DFT results

Task: estimate the rev-vdW-DF2 result for a sheet of In2O (two layers, turned 180°, In over a deeper In) (remark: doubtful).
Answer: binding energy of the two layers 0.325 J/m²

Q: What does SCAN+rVV10 give for Ti$_2$CrWMn$_2$ (P4mm, #99) (m/n superlattice, m = 1, n = 1)?
A: The density of states within about 0.4 eV of the Fermi level is 0.568 states/eV per atom.

Q: What does DFT (r2SCAN) give for Cr4AlGa (P4/nmm) (2 + 2 superlattice)?
A: The density of states within about 0.4 eV of the Fermi level is 0.714 states/eV per atom, the shear modulus (Hill average) is 114.0 GPa, the Poisson's ratio (Hill average) is 0.265, the longitudinal speed of sound in a polycrystal is 7.211 km/s, the transverse speed of sound in a polycrystal is 4.076 km/s and the elastic Debye temperature is 584.8 K.

Task: estimate the DFT (r2SCAN) result for MnFeW$_2$P$_4$ (P-6m2, #187) (m/n superlattice, m = 2, n = 2).
Answer: net moment 0.50 μB/atom

Task: estimate the DFT-PBEsol result for Ti$_2$Pd$_2$SiGe (Pmn2$_1$, #31).
Answer: energy of formation -0.86 eV/atom

Q: What does DFT (r2SCAN) give for SnS$_2$ (Fd-3m, #227)?
A: The volume is 23.7 Å³/atom.

As measured, IrSn2 (Fm-3m) has a volume of 21.22 Å³/atom (diffraction).
Q: What does mBEEF give for IrSn$_2$ (Fm-3m, #225)?
A: The volume is 21.1 Å³/atom.

Task: estimate the DFT (r2SCAN) result for CdY$_3$Al$_2$ (P4/mmm, #123).
Answer: computed band gap 0.00 eV